DFT results

compound	space group	system	theory	remark	result	experiment
helvine (Be₃Mn₄Si₃O₁₂S)	-	-	PBE0	-	bulk modulus 122 GPa	bulk modulus 111 GPa (helvite, single crystal, single-crystal compression)
hcp rhenium	No. 194	-	r²SCANh	-	elastic constant C33 753 GPa; elastic constant C44 157 GPa; elastic constant C66 204 GPa	C33 683 GPa (single crystal), C44 162.5 GPa (single crystal, 300 K), C66 171.4 GPa (hexagonal, single crystal, 298 K)
Ba₆Ge₂₅ clathrate	-	-	HSEsol	-	lattice constant a 14.468 Å	a = 14.563 Å (298 K, XRD)
eta-TiNi₃	No. 194	-	BLYP	-	bulk modulus 171 GPa	-
uranium trisilicide (USi₃)	No. 221	-	B3LYP	in its own antiferromagnetic order	magnetic moment 0.00 μB per atom	-
beta-manganese sulfide	-	-	rVV10	-	TO phonon at Γ 288 cm⁻¹	-
trirutile-type nickel tantalate	-	-	HSEsol	-	calculated least direct gap 4.52 eV	-
tetragonal CsAuI₃ perovskite	-	-	PBEsol	-	volume 39.6 Å³ per atom	volume 41.49 Å³/atom (297 K, diffraction)
gold(III) chloride (AuCl₃)	No. 14	-	HSE06+D3	-	calculated band gap 2.48 eV	-
LiCrGe2O6	P21/c	-	r²SCANh	-	isotropic shear modulus 66.5 GPa; isotropic Young's modulus 167 GPa; isotropic Poisson's ratio 0.254; elastic constant C11 210 GPa; elastic constant C12 87.5 GPa; elastic constant C13 70.5 GPa	-
Ag₂MoI₄O₁₄	No. 15	on the r2SCAN structure	r²SCAN0	-	calculated band gap 4.14 eV	-
chalcopyrite copper gallium telluride	-	-	HSE06+D3	-	isotropic shear modulus 28.2 GPa; isotropic Young's modulus 73.2 GPa; isotropic Poisson's ratio 0.300; elastic constant C11 84.5 GPa; elastic constant C12 48.5 GPa; elastic constant C13 49.2 GPa	Young's modulus 60.4 GPa (chalcopyrite, ultrasound)
chalcopyrite copper aluminum disulfide	-	on the r2SCAN structure	r²SCAN0	-	calculated band gap 4.07 eV	band gap 3.49 eV (300 K, optical)
L21 Ni₂ZrSn	-	-	r²SCAN+D4	-	volume 15.2 Å³ per atom	volume 15.45 Å³/atom (diffraction)
wurtzite GaN	P63mc	-	vdW-DF2	without LO-TO splitting	highest zone-center phonon 617 cm⁻¹	highest zone-centre phonon 692 cm⁻¹ (300 K, inelastic x-ray scattering)
anti-CdCl2-type diyttrium carbide	-	-	revPBE+D3	-	volume 22.1 Å³ per atom	volume 22.71 Å³/atom (diffraction)